Compound	Space group	Case	experimental value	Method	Remark	Result
ZrV2N3	P-3m1	-	-	DFT (PBEsol)	-	lattice constant a 3.012 Å; lattice constant c 7.274 Å; density 6.833 g/cm³; mean distance to the nearest neighbour 2.093 Å
HfV3Si8	Amm2	-0.75% uniaxial strain along [001]	-	DFT (PBEsol)	-	volume 13.5 Å³/atom
ZnS	P6_3/mmc	-	ZnS (F-43m): highest zone-centre phonon = 277.5 cm⁻¹ (16 K, Raman scattering)	CHGNet 0.3.0 (machine-learned potential)	without LO-TO splitting	top optical phonon 242 cm-1
MnSe	R-3m	-	-	r2SCAN meta-GGA	-	net moment 0.00 μB/atom
CuAu-I ordered InGaAs2	-	-	-	PET-MAD-S 1.6 (machine-learned potential)	-	elastic constant C44 42.36 GPa; Poisson's ratio (Hill average) 0.268; Vickers hardness (empirical estimate) 4.824 GPa; longitudinal speed of sound in a polycrystal 4.308 km/s; transverse speed of sound in a polycrystal 2.426 km/s; elastic Debye temperature 272.8 K
TiTa2NbC4	R3m	-1% biaxial strain in the (0001) plane	-	DFT (PBEsol)	-	density of states within about 0.2 eV of the Fermi level 0.305 states/eV per atom; energy relative to the unstrained cell 4.355 meV/atom; mean in-plane stress, positive in tension -6.536 GPa
Fe2Co4PbSi	R-3m	+0.5% biaxial strain in the (0001) plane	-	DFT (PBE)	-	net moment 1.19 μB/atom
Ga5P3As2	R3m	on the lattice of In5P3As2	-	DFT (PBEsol)	-	mean distance to the nearest neighbour 2.552 Å; mean distance from the Ga site to its 4 nearest neighbours 2.582 Å